Relaxed structures from a DFT study of Re on Sb's site in Sb2S3 (Pnma)

They can include metastable forms and reference structures, such as a clean host or a free molecule. Learned potentials proposed many of the starting structures, and made any amorphous part.

A periodic cell (ReS36Sb23, charge +5, net moment 1 μB), relaxed in HSE06:
60
Lattice="0 0 -11.2231 0 -11.4668 0 -11.522 0 0" pbc="T T T"
Sb -9.537 -6.943 -10.473
Sb -1.816 -6.888 -10.428
Sb -5.837 -6.824 -10.312
S -5.752 -1.546 -10.156
S -1.867 -1.473 -10.114
S -9.7 -1.476 -10.049
Sb -0.028 -2.964 -9.428
S -5.601 -9.132 -9.345
S -9.843 -9.021 -9.156
S -1.746 -8.992 -9.034
Sb -7.715 -2.615 -8.898
Sb -3.797 -2.597 -8.891
S -11.514 -6.215 -8.672
S -7.67 -6.323 -8.63
S -3.866 -6.146 -8.637
Sb -3.965 -8.251 -7.459
Re -0.193 -8.178 -7.491
S -7.68 -0.612 -7.388
S -3.824 -0.563 -7.375
Sb -7.861 -8.484 -7.326
S -11.264 -10.345 -6.653
S -1.82 -3.448 -6.652
S -9.618 -3.562 -6.637
S -5.748 -3.461 -6.623
S -1.691 -7.586 -6.083
S -9.786 -7.433 -6.072
S -5.825 -7.362 -5.958
Sb -5.753 -1.147 -5.819
Sb -9.461 -1.419 -5.51
Sb -2.04 -1.352 -5.5
Sb -11.483 -4.644 -4.925
Sb -7.617 -4.624 -4.935
Sb -3.844 -4.593 -4.904
S -11.377 -10.271 -4.604
S -7.678 -10.106 -4.591
S -3.905 -9.921 -4.385
S -7.731 -2.342 -3.934
S -3.763 -2.301 -3.938
S -11.502 -2.456 -3.834
Sb -9.568 -8.778 -3.734
Sb -5.865 -8.685 -3.634
S -9.56 -5.277 -3.164
S -5.714 -5.087 -3.191
S -1.952 -5.288 -3.148
Sb -2.171 -8.837 -2.922
S -1.869 -11.008 -1.79
S -9.645 -10.89 -1.773
S -5.873 -10.884 -1.701
Sb -9.521 -3.278 -1.736
Sb -1.972 -3.289 -1.704
Sb -5.724 -3.203 -1.405
S -3.715 -8.137 -0.963
S -0.029 -8.033 -0.842
S -7.715 -8.048 -0.747
S -11.515 -4.347 -0.394
S -7.633 -4.352 -0.323
S -3.818 -4.338 -0.287
Sb -11.498 -10.402 -0.133
Sb -7.781 -10.424 -0.128
Sb -4.026 -10.446 -0.086

A periodic cell (ReS36Sb23, charge +4, net moment 2 μB), relaxed in HSE06 with forces of up to 0.11 eV/Å left:
60
Lattice="0 0 -11.2231 0 -11.4668 0 -11.522 0 0" pbc="T T T"
Sb -9.587 -6.911 -10.409
Sb -5.752 -6.908 -10.369
Sb -1.903 -6.912 -10.434
S -5.79 -1.533 -10.166
S -1.9 -1.472 -10.158
S -9.706 -1.447 -10.093
S -5.767 -9.233 -9.533
Sb -0.037 -2.933 -9.456
S -9.821 -9.02 -9.139
S -1.705 -9.006 -9.138
Sb -7.758 -2.599 -8.915
Sb -3.822 -2.611 -8.945
S -7.631 -6.305 -8.659
S -3.895 -6.299 -8.674
S -11.482 -6.168 -8.721
Re -0.035 -8.171 -7.51
S -7.701 -0.593 -7.384
S -3.841 -0.606 -7.402
Sb -7.78 -8.347 -7.213
Sb -3.815 -8.349 -7.229
S -1.872 -3.52 -6.664
S -9.645 -3.503 -6.649
S -5.768 -3.472 -6.636
S -11.475 -10.295 -6.54
S -9.818 -7.435 -6.054
S -1.73 -7.405 -6.118
S -5.756 -7.294 -5.868
Sb -5.768 -1.154 -5.839
Sb -9.475 -1.395 -5.497
Sb -2.055 -1.404 -5.537
Sb -11.52 -4.66 -4.941
Sb -7.645 -4.635 -4.941
Sb -3.878 -4.633 -4.936
S -11.503 -10.274 -4.495
S -3.848 -9.997 -4.49
S -7.662 -10.013 -4.439
S -7.734 -2.335 -3.952
S -3.778 -2.331 -3.96
S -0.003 -2.451 -3.859
Sb -5.754 -8.745 -3.48
Sb -1.974 -8.893 -3.257
Sb -9.504 -8.889 -3.181
S -9.571 -5.272 -3.165
S -1.953 -5.272 -3.169
S -5.761 -5.077 -3.189
S -9.66 -10.95 -1.772
S -1.859 -10.919 -1.799
S -5.726 -10.879 -1.716
Sb -9.525 -3.263 -1.747
Sb -1.984 -3.258 -1.747
Sb -5.758 -3.181 -1.427
S -7.785 -8.076 -0.958
S -11.518 -7.999 -0.902
S -3.7 -8.043 -0.916
S -11.51 -4.32 -0.417
S -7.663 -4.326 -0.336
S -3.845 -4.325 -0.337
Sb -11.514 -10.31 -0.092
Sb -7.566 -10.335 -0.062
Sb -3.906 -10.315 -0.058

A periodic cell (ReS36Sb23, charge +3, net moment 3 μB), relaxed in HSE06:
60
Lattice="0 0 -11.2231 0 -11.4668 0 -11.522 0 0" pbc="T T T"
Sb -9.595 -6.866 -10.367
Sb -5.732 -6.927 -10.397
Sb -1.879 -6.877 -10.412
S -5.791 -1.541 -10.157
S -1.902 -1.475 -10.151
S -9.704 -1.449 -10.091
S -5.778 -9.234 -9.539
Sb -0.036 -2.935 -9.455
S -1.695 -8.996 -9.151
S -9.799 -9.004 -9.136
Sb -7.761 -2.613 -8.918
Sb -3.821 -2.624 -8.943
S -3.891 -6.295 -8.669
S -11.499 -6.143 -8.714
S -7.619 -6.292 -8.641
Re -11.511 -8.211 -7.544
S -7.703 -0.601 -7.388
S -3.845 -0.613 -7.407
Sb -7.75 -8.325 -7.185
Sb -3.772 -8.324 -7.195
S -1.873 -3.498 -6.66
S -9.65 -3.485 -6.649
S -5.769 -3.48 -6.643
S -0.009 -10.39 -6.523
S -9.791 -7.457 -6.023
S -1.73 -7.433 -6.049
S -5.734 -7.278 -5.828
Sb -5.769 -1.165 -5.841
Sb -9.471 -1.372 -5.494
Sb -2.069 -1.376 -5.53
Sb -11.521 -4.656 -4.963
Sb -7.643 -4.647 -4.944
Sb -3.867 -4.645 -4.935
S -0.01 -10.297 -4.479
S -3.868 -10.064 -4.484
S -7.654 -10.047 -4.451
S -7.725 -2.345 -3.956
S -3.792 -2.341 -3.957
S -0.004 -2.449 -3.867
Sb -1.963 -8.915 -3.36
Sb -5.756 -8.794 -3.436
Sb -9.528 -8.906 -3.25
S -9.574 -5.265 -3.173
S -1.95 -5.258 -3.172
S -5.761 -5.077 -3.19
S -9.668 -10.939 -1.782
S -1.874 -10.906 -1.779
Sb -9.526 -3.249 -1.765
Sb -1.987 -3.233 -1.763
S -5.732 -10.9 -1.701
Sb -5.761 -3.169 -1.438
S -7.777 -8.066 -0.975
S -11.507 -7.977 -0.907
S -3.735 -8.037 -0.9
S -11.512 -4.304 -0.429
S -7.668 -4.316 -0.355
S -3.846 -4.311 -0.353
Sb -7.582 -10.303 -0.068
Sb -0.008 -10.282 -0.113
Sb -3.902 -10.296 -0.044

A periodic cell (ReS36Sb23, charge +2, net moment 2 μB), relaxed in HSE06:
60
Lattice="0 0 -11.2231 0 -11.4668 0 -11.522 0 0" pbc="T T T"
Sb -11.492 -10.262 -11.216
Sb -7.574 -10.317 -11.215
Sb -3.902 -10.341 -11.22
Sb -9.51 -6.803 -10.597
Sb -2.113 -6.852 -10.458
Sb -5.803 -6.851 -10.362
S -5.77 -1.456 -10.178
S -9.621 -1.417 -10.187
S -1.948 -1.433 -10.18
S -5.787 -9.113 -9.395
S -9.868 -8.869 -9.236
S -1.631 -8.954 -9.107
Sb -7.709 -2.486 -8.903
Sb -3.848 -2.505 -8.896
Sb -0.014 -2.456 -8.923
S -7.721 -6.263 -8.652
S -11.457 -5.949 -8.738
S -3.881 -6.27 -8.641
Re -0.016 -7.844 -7.716
Sb -7.737 -8.41 -7.375
S -7.693 -0.529 -7.358
S -3.847 -0.543 -7.356
S -0.005 -0.509 -7.352
Sb -3.761 -8.359 -7.217
S -9.585 -3.432 -6.636
S -5.768 -3.442 -6.635
S -1.916 -3.437 -6.64
S -1.691 -7.39 -6.151
S -9.927 -7.728 -6.148
S -5.767 -7.327 -5.93
Sb -9.626 -1.202 -5.655
Sb -5.77 -1.217 -5.622
Sb -1.936 -1.213 -5.644
Sb -7.669 -4.553 -4.911
Sb -3.823 -4.56 -4.926
Sb -0.001 -4.589 -4.869
S -7.699 -10.024 -4.485
S -3.86 -10.013 -4.528
S -0.024 -10.21 -4.316
S 0.001 -2.351 -3.899
S -7.656 -2.348 -3.881
S -3.855 -2.344 -3.91
Sb -5.783 -8.704 -3.634
Sb -1.889 -8.971 -3.268
Sb -9.667 -8.981 -3.217
S -5.743 -5.251 -3.189
S -9.594 -5.24 -3.168
S -1.91 -5.231 -3.176
S -1.985 -10.894 -1.654
S -5.727 -10.79 -1.651
S -9.558 -10.923 -1.646
Sb -9.587 -3.255 -1.648
Sb -5.73 -3.332 -1.617
Sb -1.897 -3.264 -1.627
S -7.728 -8.006 -0.859
S -0.009 -8.012 -0.946
S -3.793 -7.977 -0.782
S -11.5 -4.283 -0.375
S -3.763 -4.394 -0.326
S -7.677 -4.335 -0.344

A periodic cell (ReS36Sb23, charge +1, net moment 3 μB), relaxed in HSE06:
60
Lattice="0 0 -11.2231 0 -11.4668 0 -11.522 0 0" pbc="T T T"
Sb -3.904 -10.286 -11.208
Sb -1.945 -6.796 -10.453
Sb -5.733 -6.877 -10.398
Sb -9.523 -6.8 -10.449
S -5.786 -1.452 -10.174
S -9.626 -1.436 -10.18
S -1.947 -1.442 -10.176
S -5.745 -9.124 -9.42
S -9.822 -8.928 -9.173
S -1.659 -8.925 -9.171
Sb -7.713 -2.504 -8.911
Sb -3.855 -2.512 -8.909
Sb -0.021 -2.485 -8.919
S -3.833 -6.24 -8.652
S -11.498 -6.066 -8.742
S -7.65 -6.245 -8.646
Re -11.496 -8.016 -7.624
S -7.697 -0.545 -7.363
S -3.855 -0.548 -7.367
S -0.012 -0.523 -7.362
Sb -7.726 -8.319 -7.245
Sb -3.738 -8.306 -7.239
S -9.604 -3.438 -6.637
S -5.768 -3.448 -6.631
S -1.926 -3.439 -6.644
S -9.802 -7.495 -6.071
S -1.671 -7.439 -6.089
S -5.731 -7.291 -5.87
Sb -9.628 -1.214 -5.642
Sb -5.782 -1.214 -5.643
Sb -1.936 -1.215 -5.65
Sb -7.683 -4.566 -4.909
Sb -3.847 -4.563 -4.903
Sb -0.003 -4.598 -4.89
S -7.664 -10.033 -4.481
S -3.853 -10.046 -4.486
S -11.518 -10.194 -4.384
S -0.007 -2.351 -3.917
S -7.685 -2.339 -3.907
S -3.853 -2.336 -3.907
Sb -5.755 -8.753 -3.535
Sb -9.642 -8.963 -3.277
Sb -1.873 -8.974 -3.288
S -9.602 -5.226 -3.168
S -5.759 -5.209 -3.17
S -1.917 -5.223 -3.166
S -9.564 -10.898 -1.668
S -1.937 -10.888 -1.657
S -5.739 -10.819 -1.654
Sb -5.749 -3.26 -1.609
Sb -9.591 -3.248 -1.638
Sb -1.908 -3.246 -1.635
S -11.503 -7.987 -0.931
S -7.727 -7.993 -0.847
S -3.758 -7.987 -0.822
S -11.509 -4.287 -0.37
S -7.681 -4.317 -0.351
S -3.813 -4.322 -0.35
Sb -7.585 -10.288 -0.006
Sb -11.506 -10.243 -0.004

A periodic cell (ReS36Sb23, net moment 2 μB), relaxed in HSE06:
60
Lattice="0 0 -11.2231 0 -11.4668 0 -11.522 0 0" pbc="T T T"
Sb -5.761 -7.01 -10.517
Sb -9.687 -6.932 -10.169
Sb -1.83 -6.894 -10.229
S -9.625 -1.522 -10.172
S -5.782 -1.483 -10.157
S -1.934 -1.524 -10.17
S -5.772 -9.316 -9.617
Sb -7.702 -2.562 -8.912
Sb -3.85 -2.565 -8.911
Sb -0.014 -2.617 -8.928
S -9.86 -9.029 -8.799
S -1.668 -8.985 -8.834
S -3.965 -6.304 -8.659
S -7.569 -6.327 -8.617
S -0.003 -6.222 -8.49
S -7.692 -0.589 -7.368
S -3.837 -0.59 -7.372
S -0.003 -0.639 -7.409
Sb -3.762 -8.327 -7.261
Sb -7.745 -8.342 -7.197
Re -0.006 -8.202 -7.166
S -9.597 -3.473 -6.612
S -5.757 -3.467 -6.603
S -1.92 -3.474 -6.616
S -1.906 -7.266 -5.952
S -9.624 -7.304 -5.92
S -5.759 -7.193 -5.768
Sb -9.615 -1.231 -5.665
Sb -1.903 -1.227 -5.676
Sb -5.762 -1.244 -5.625
S -0.028 -9.74 -5.195
Sb -11.501 -4.575 -4.872
Sb -7.66 -4.575 -4.866
Sb -3.833 -4.565 -4.862
S -7.652 -10.004 -4.46
S -3.877 -10.009 -4.507
S -11.52 -2.345 -3.897
S -7.682 -2.325 -3.896
S -3.838 -2.322 -3.887
Sb -9.633 -8.793 -3.576
Sb -1.887 -8.802 -3.64
Sb -5.753 -8.603 -3.607
S -9.588 -5.23 -3.141
S -5.753 -5.188 -3.119
S -1.913 -5.227 -3.143
S -9.734 -10.915 -2.004
S -1.812 -10.889 -1.992
S -5.742 -10.897 -1.761
Sb -9.582 -3.277 -1.567
Sb -1.902 -3.278 -1.574
Sb -5.747 -3.234 -1.556
S -7.817 -8.029 -0.914
S -3.706 -8.017 -0.848
S 0 -8.004 -0.733
Sb -0.013 -10.407 -0.35
S -11.498 -4.383 -0.339
S -7.658 -4.344 -0.32
S -3.829 -4.344 -0.327
Sb -7.618 -10.313 -0.205
Sb -3.919 -10.312 -0.144

A periodic cell (ReS36Sb23, charge -1, net moment 3 μB), relaxed in HSE06:
60
Lattice="0 0 -11.2231 0 -11.4668 0 -11.522 0 0" pbc="T T T"
Sb -9.673 -6.952 -10.286
Sb -5.708 -7.001 -10.331
Sb -1.868 -6.929 -10.247
S -9.643 -1.652 -10.16
S -1.947 -1.613 -10.163
S -5.79 -1.583 -10.136
S -5.675 -9.213 -9.292
S -9.871 -9.01 -8.862
Sb -7.708 -2.66 -8.879
Sb -0.039 -2.746 -8.91
Sb -3.857 -2.641 -8.887
S -1.69 -8.994 -8.831
S -7.603 -6.281 -8.599
S -11.503 -6.152 -8.512
S -3.893 -6.246 -8.54
S -0.015 -0.713 -7.495
S -7.714 -0.637 -7.417
S -3.852 -0.602 -7.413
Sb -7.696 -8.366 -7.328
Re -0.017 -8.16 -7.269
Sb -3.789 -8.355 -7.172
S -9.617 -3.487 -6.626
S -5.767 -3.45 -6.604
S -1.936 -3.454 -6.607
S -9.629 -7.24 -5.998
S -1.819 -7.161 -5.967
S -5.857 -7.156 -5.849
Sb -9.647 -1.223 -5.716
Sb -1.94 -1.122 -5.728
S -0.132 -9.888 -5.581
Sb -5.786 -1.225 -5.615
Sb -3.816 -4.525 -4.894
Sb -0.022 -4.524 -4.856
Sb -7.676 -4.574 -4.848
S -7.711 -10.161 -4.603
S -3.706 -9.981 -4.616
Sb -1.733 -8.855 -3.951
S -7.694 -2.308 -3.914
S -3.859 -2.285 -3.916
S -0.003 -2.298 -3.876
Sb -9.218 -8.403 -3.756
Sb -6.306 -8.351 -3.67
S -1.94 -5.19 -3.151
S -9.604 -5.197 -3.144
S -5.752 -5.18 -3.139
S -1.795 -10.931 -1.814
S -9.595 -10.938 -1.719
S -5.762 -10.876 -1.662
Sb -1.916 -3.233 -1.574
Sb -5.758 -3.25 -1.527
Sb -9.589 -3.237 -1.545
S -3.669 -8.038 -0.725
S -0.003 -8.025 -0.661
S -7.802 -8.104 -0.616
S -11.519 -4.377 -0.388
S -7.671 -4.388 -0.339
S -3.828 -4.366 -0.345
Sb -11.491 -10.444 -0.177
Sb -3.818 -10.384 -0.163
Sb -7.671 -10.472 -0.079

A periodic cell (ReS36Sb23, charge -2, net moment 2 μB), relaxed in HSE06:
60
Lattice="0 0 -11.2231 0 -11.4668 0 -11.522 0 0" pbc="T T T"
Sb -5.715 -7.026 -10.354
Sb -9.683 -6.865 -10.34
Sb -1.864 -6.9 -10.228
S -9.638 -1.667 -10.158
S -5.775 -1.59 -10.128
S -1.936 -1.629 -10.149
S -5.723 -9.23 -9.317
S -9.886 -8.944 -8.855
Sb -0.032 -2.753 -8.875
Sb -7.701 -2.651 -8.863
Sb -3.847 -2.652 -8.866
S -1.702 -8.977 -8.834
S -7.618 -6.266 -8.624
S -11.488 -6.18 -8.557
S -3.91 -6.253 -8.546
S -0.005 -0.685 -7.506
Sb -7.774 -8.35 -7.368
S -7.708 -0.615 -7.43
S -3.849 -0.594 -7.426
Re -0.031 -8.164 -7.271
Sb -3.808 -8.351 -7.143
S -9.611 -3.454 -6.625
S -5.765 -3.427 -6.606
S -1.924 -3.417 -6.612
S -9.656 -7.212 -6.007
S -1.854 -7.202 -5.943
S -5.837 -7.124 -5.85
Sb -9.66 -1.175 -5.72
Sb -1.937 -1.053 -5.721
Sb -5.775 -1.203 -5.607
S -0.099 -9.88 -5.512
Sb -3.801 -4.51 -4.896
Sb -0.014 -4.496 -4.866
Sb -7.66 -4.556 -4.838
S -7.721 -10.138 -4.586
S -3.723 -10.042 -4.648
Sb -1.754 -8.884 -3.957
S -11.516 -2.265 -3.895
S -7.682 -2.283 -3.912
S -3.847 -2.251 -3.94
Sb -9.225 -8.37 -3.766
Sb -6.314 -8.306 -3.688
S -1.932 -5.15 -3.157
S -9.598 -5.166 -3.149
S -5.733 -5.136 -3.138
S -1.819 -10.967 -1.757
S -9.635 -10.949 -1.707
S -5.78 -10.897 -1.658
Sb -1.912 -3.197 -1.551
Sb -9.579 -3.206 -1.534
Sb -5.736 -3.194 -1.52
S -3.692 -8.059 -0.72
S -0.011 -8.015 -0.656
S -7.812 -8.117 -0.646
S -11.515 -4.368 -0.402
S -7.645 -4.362 -0.369
S -3.817 -4.356 -0.357
Sb -7.691 -10.471 -0.082
Sb -11.51 -10.427 -0.149
Sb -3.853 -10.392 -0.136

A periodic cell (ReS36Sb23, charge -3, net moment 1 μB), relaxed in HSE06 with forces of up to 0.11 eV/Å left:
60
Lattice="0 0 -11.2231 0 -11.4668 0 -11.522 0 0" pbc="T T T"
Sb -5.696 -7.043 -10.384
Sb -9.686 -6.84 -10.347
Sb -1.829 -6.82 -10.292
S -9.641 -1.703 -10.153
S -1.936 -1.663 -10.153
S -5.772 -1.611 -10.126
S -5.702 -9.243 -9.339
Sb -7.704 -2.666 -8.852
S -9.903 -8.936 -8.818
S -1.664 -8.912 -8.816
Sb -0.039 -2.788 -8.839
Sb -3.837 -2.66 -8.843
S -7.62 -6.273 -8.64
S -11.513 -6.217 -8.582
S -3.901 -6.247 -8.583
S -0.014 -0.686 -7.526
S -7.707 -0.624 -7.441
S -3.845 -0.59 -7.439
Sb -7.812 -8.33 -7.337
Re -0.006 -8.143 -7.26
Sb -3.72 -8.338 -7.203
S -9.626 -3.443 -6.642
S -5.761 -3.425 -6.611
S -1.927 -3.414 -6.617
S -9.674 -7.219 -5.98
S -1.839 -7.202 -5.921
S -5.848 -7.107 -5.849
Sb -9.67 -1.162 -5.727
Sb -1.918 -0.983 -5.724
Sb -5.772 -1.204 -5.595
S -0.118 -9.926 -5.481
Sb -3.792 -4.51 -4.908
Sb -0.022 -4.487 -4.877
Sb -7.651 -4.575 -4.83
S -3.692 -10.108 -4.673
S -7.698 -10.161 -4.568
Sb -1.757 -8.911 -3.945
S -11.511 -2.252 -3.907
S -7.692 -2.275 -3.943
S -3.85 -2.248 -3.948
Sb -9.211 -8.397 -3.756
Sb -6.326 -8.277 -3.711
S -9.595 -5.158 -3.151
S -1.933 -5.137 -3.161
S -5.743 -5.106 -3.14
S -9.647 -10.958 -1.684
S -1.82 -10.97 -1.74
S -5.8 -10.903 -1.626
Sb -9.571 -3.215 -1.501
Sb -5.748 -3.151 -1.507
Sb -1.92 -3.194 -1.532
S -3.695 -8.076 -0.726
S -0.012 -8.01 -0.703
S -7.828 -8.123 -0.638
S -11.518 -4.395 -0.409
S -7.637 -4.374 -0.367
S -3.843 -4.353 -0.381
Sb -7.712 -10.474 -0.055
Sb -3.888 -10.393 -0.085
Sb -0.006 -10.407 -0.132

A periodic cell (ReS36Sb23, charge +2), relaxed in HSE06 with forces of up to 0.10 eV/Å left:
60
Lattice="0 0 -11.2231 0 -11.4668 0 -11.522 0 0" pbc="T T T"
Sb -7.551 -10.339 -11.216
Sb -3.92 -10.343 -11.199
Sb -9.35 -6.851 -10.563
Sb -2.069 -6.866 -10.574
Sb -5.71 -6.861 -10.332
S -5.797 -1.457 -10.156
S -9.626 -1.402 -10.169
S -1.971 -1.415 -10.168
S -5.726 -9.151 -9.457
S -9.874 -8.883 -9.15
S -1.577 -8.886 -9.144
Sb -7.728 -2.492 -8.88
Sb -3.862 -2.502 -8.876
Sb -0.034 -2.41 -8.908
S -3.819 -6.292 -8.651
S -11.464 -5.76 -8.662
S -7.627 -6.305 -8.646
Re -11.481 -7.662 -7.811
Sb -7.734 -8.433 -7.266
Sb -3.695 -8.399 -7.25
S -7.709 -0.542 -7.33
S -3.865 -0.543 -7.338
S -0.028 -0.491 -7.324
S -9.61 -3.438 -6.618
S -5.78 -3.445 -6.613
S -1.947 -3.439 -6.627
S -9.88 -7.608 -6.182
S -1.572 -7.529 -6.179
S -5.725 -7.273 -5.916
Sb -9.638 -1.214 -5.616
Sb -5.794 -1.213 -5.603
Sb -1.948 -1.216 -5.635
Sb -7.701 -4.557 -4.914
Sb -3.859 -4.556 -4.898
Sb -0.018 -4.611 -4.83
S -7.676 -9.974 -4.54
S -3.835 -9.991 -4.531
S -11.512 -10.205 -4.334
S -3.885 -2.352 -3.864
S -0.018 -2.363 -3.881
S -7.686 -2.35 -3.88
Sb -5.749 -8.644 -3.703
Sb -9.66 -8.972 -3.235
Sb -1.852 -8.989 -3.229
S -5.776 -5.252 -3.174
S -9.615 -5.241 -3.151
S -1.929 -5.237 -3.145
S -9.511 -10.913 -1.667
S -1.962 -10.918 -1.658
S -5.734 -10.787 -1.642
Sb -9.613 -3.26 -1.618
Sb -5.757 -3.339 -1.6
Sb -1.914 -3.248 -1.621
S -11.5 -8.022 -0.961
S -7.706 -7.994 -0.85
S -3.747 -7.998 -0.833
S -0.002 -4.28 -0.36
S -7.722 -4.368 -0.31
S -3.795 -4.37 -0.322
Sb -11.493 -10.271 -0.003

A periodic cell (ReS36Sb23, net moment 4 μB), relaxed in HSE06 with forces of up to 0.13 eV/Å left:
60
Lattice="0 0 -11.2231 0 -11.4668 0 -11.522 0 0" pbc="T T T"
Sb -5.746 -6.98 -10.418
Sb -1.86 -6.893 -10.265
Sb -9.663 -6.946 -10.241
S -9.634 -1.566 -10.166
S -5.786 -1.511 -10.153
S -1.933 -1.545 -10.171
S -5.64 -9.258 -9.469
S -1.7 -8.983 -8.899
Sb -0.023 -2.687 -8.943
Sb -7.703 -2.59 -8.897
Sb -3.851 -2.577 -8.908
S -9.897 -9.02 -8.847
S -7.567 -6.321 -8.581
S -3.922 -6.245 -8.617
S -11.52 -6.166 -8.501
S -0.004 -0.699 -7.451
S -7.694 -0.599 -7.379
S -3.84 -0.581 -7.392
Re -0.07 -8.17 -7.261
Sb -7.764 -8.359 -7.22
Sb -3.79 -8.296 -7.248
S -9.595 -3.481 -6.616
S -5.757 -3.47 -6.605
S -1.931 -3.496 -6.618
S -1.891 -7.152 -5.993
S -9.686 -7.366 -5.922
S -5.79 -7.211 -5.802
Sb -9.615 -1.239 -5.677
Sb -1.883 -1.201 -5.721
Sb -5.755 -1.247 -5.63
S -0.383 -9.919 -5.52
Sb -0.001 -4.557 -4.865
Sb -3.827 -4.543 -4.873
Sb -7.67 -4.586 -4.845
S -7.616 -10.058 -4.484
S -3.891 -9.983 -4.498
S -11.516 -2.323 -3.896
S -7.689 -2.327 -3.903
S -3.858 -2.318 -3.876
Sb -1.795 -8.831 -3.799
Sb -5.781 -8.619 -3.63
Sb -9.454 -8.716 -3.544
S -9.594 -5.231 -3.135
S -5.766 -5.203 -3.12
S -1.917 -5.206 -3.145
S -1.736 -10.856 -1.995
S -9.559 -10.892 -1.825
S -5.777 -10.85 -1.67
Sb -9.581 -3.275 -1.562
Sb -5.75 -3.257 -1.562
Sb -1.908 -3.247 -1.586
S -3.677 -7.987 -0.811
S -7.816 -8.054 -0.709
S -11.488 -7.974 -0.727
S -11.51 -4.372 -0.358
Sb -11.512 -10.391 -0.317
S -7.667 -4.363 -0.313
S -3.818 -4.345 -0.336
Sb -7.669 -10.393 -0.091
Sb -3.915 -10.274 -0.084

A periodic cell (ReS36Sb23, net moment 2 μB), relaxed in HSE06 with forces of up to 0.12 eV/Å left:
60
Lattice="0 0 -11.2231 0 -11.4668 0 -11.522 0 0" pbc="T T T"
Sb -5.763 -7.013 -10.523
Sb -9.718 -6.932 -10.187
Sb -1.862 -6.901 -10.227
S -9.62 -1.533 -10.169
S -1.926 -1.528 -10.176
S -5.771 -1.487 -10.147
S -5.756 -9.308 -9.577
Sb -7.698 -2.564 -8.891
Sb -3.843 -2.566 -8.912
Sb -0.012 -2.619 -8.929
S -9.858 -9.019 -8.79
S -1.657 -8.985 -8.818
S -3.94 -6.296 -8.66
S -7.559 -6.333 -8.644
S -0.032 -6.221 -8.502
S -7.685 -0.582 -7.369
S -3.82 -0.59 -7.371
S -0.002 -0.635 -7.413
Sb -7.74 -8.334 -7.213
Sb -3.709 -8.313 -7.249
Re -0.004 -8.181 -7.168
S -9.594 -3.466 -6.622
S -5.745 -3.455 -6.607
S -1.909 -3.469 -6.605
S -9.617 -7.288 -5.926
S -1.883 -7.251 -5.929
S -5.757 -7.184 -5.77
Sb -9.594 -1.226 -5.672
Sb -1.887 -1.215 -5.681
Sb -5.745 -1.243 -5.606
S -11.516 -9.726 -5.188
Sb -11.505 -4.563 -4.877
Sb -7.653 -4.57 -4.864
Sb -3.822 -4.562 -4.868
S -7.648 -9.981 -4.508
S -3.87 -10.018 -4.479
S -11.51 -2.339 -3.889
S -7.673 -2.313 -3.897
S -3.839 -2.317 -3.887
Sb -9.622 -8.736 -3.656
Sb -1.873 -8.856 -3.55
Sb -5.751 -8.585 -3.641
S -9.573 -5.226 -3.144
S -5.752 -5.181 -3.121
S -1.909 -5.225 -3.148
S -1.749 -10.951 -2.054
S -9.686 -10.914 -2.015
S -5.848 -10.895 -1.736
Sb -9.573 -3.283 -1.561
Sb -1.898 -3.278 -1.579
Sb -5.739 -3.235 -1.545
S -7.838 -8.007 -0.877
S -3.715 -8.083 -0.839
S -11.516 -8.03 -0.737
Sb -0.021 -10.438 -0.377
Sb -7.789 -10.34 -0.281
S -11.494 -4.383 -0.347
S -7.651 -4.347 -0.309
S -3.821 -4.349 -0.328
Sb -4.093 -10.336 -0.035

A periodic cell (ReS36Sb23, charge -1, net moment 1 μB), relaxed in HSE06 with forces of up to 0.12 eV/Å left:
60
Lattice="0 0 -11.2231 0 -11.4668 0 -11.522 0 0" pbc="T T T"
Sb -5.756 -7.052 -10.536
Sb -9.683 -6.88 -10.204
Sb -1.808 -6.883 -10.242
S -9.632 -1.562 -10.173
S -1.938 -1.581 -10.159
S -5.792 -1.523 -10.139
S -5.805 -9.313 -9.528
Sb -0.009 -2.685 -8.924
Sb -7.712 -2.597 -8.907
Sb -3.854 -2.605 -8.891
S -9.912 -8.976 -8.769
S -1.662 -8.932 -8.813
S -3.984 -6.309 -8.662
S -7.612 -6.311 -8.621
S -11.483 -6.187 -8.535
S -0.003 -0.67 -7.449
S -7.703 -0.607 -7.383
S -3.843 -0.607 -7.391
Sb -3.798 -8.332 -7.282
Sb -7.888 -8.332 -7.246
Re -0.037 -8.123 -7.125
S -9.606 -3.47 -6.607
S -5.766 -3.464 -6.607
S -1.923 -3.48 -6.631
S -1.936 -7.21 -5.969
S -9.685 -7.297 -5.871
S -5.72 -7.174 -5.755
Sb -9.629 -1.21 -5.682
Sb -1.892 -1.209 -5.715
Sb -5.763 -1.247 -5.608
S -0.149 -9.77 -5.411
Sb -11.504 -4.575 -4.878
Sb -7.673 -4.588 -4.86
Sb -3.843 -4.565 -4.863
S -3.892 -10.013 -4.558
S -7.639 -10.013 -4.429
Sb -1.872 -8.734 -3.858
S -7.69 -2.321 -3.904
S -3.843 -2.305 -3.899
S -0.002 -2.339 -3.906
Sb -5.739 -8.577 -3.67
Sb -9.611 -8.847 -3.496
S -9.592 -5.22 -3.139
S -5.758 -5.163 -3.115
S -1.923 -5.214 -3.145
S -9.807 -10.957 -2.04
S -1.852 -10.911 -1.949
S -5.586 -10.935 -1.706
Sb -9.578 -3.261 -1.57
Sb -1.914 -3.269 -1.57
Sb -5.75 -3.205 -1.555
S -7.767 -8.116 -0.881
S -3.691 -8.008 -0.796
S -0.007 -8.022 -0.734
S -11.498 -4.375 -0.362
Sb -11.507 -10.431 -0.345
S -7.654 -4.344 -0.338
S -3.841 -4.341 -0.338
Sb -3.692 -10.366 -0.214
Sb -7.394 -10.353 -0.071
